compound	space group	system	functional	remark	V/N [Å^3/atom]	measured
Y2Si	R-3m	-	HSE06	-	30	-
Zn$_2$MgO$_3$	#119	-	PET-OMat-S (machine-learned potential)	-	12	-
CuSnSbTe	R3m	-	PET-MAD-S 1.6 (machine-learned potential)	-	30	-
Ni$_2$Pt$_7$	#162	(11-20) plane strained biaxially by +1.6%	SevenNet-0 (machine-learned potential)	-	15	-
ScBaSiF	#129	-	r2SCAN+D3(BJ)-ATM+SOC	-	25	-
In$_2$Sn$_2$STe$_4$	#164	-	rVV10	-	31	-
BaMg2SbBi	P3m1	-	PBEsol	-	32	-
auric oxide (Au$_2$O$_3$)	#43	-	r2SCAN	doubtful: two programs disagree under PBEsol	13	volume 12.95 Å³/atom (diffraction)
iridium (Ir)	#63	-	HSEsol+SOC	-	14	Ir (Fm-3m): volume 14.15 Å³/atom (diffraction)
PbSi$_3$CGe$_3$	#38	(010) plane strained biaxially by +2.25%	r2SCAN	-	20	-
Al$_2$In$_4$AsSb$_5$	#156	(0001) plane strained biaxially by +1%	r2SCAN+D3(BJ)	-	32	-
Sn$_2$W	#140	-	PET-OMAD-S (machine-learned potential)	-	20	-
RbK2LaCl6	R3	+1.5% uniaxial strain along [0001]	r2SCAN	-	36	-
ZnSnMg$_4$O$_6$	#164	-	SevenNet-0+D3(BJ) (machine-learned potential)	-	10	-
BaCaMg	I4mm	-	r2SCAN	-	42	-
La2YNi2	Cmmm	-	PBEsol	-	24	-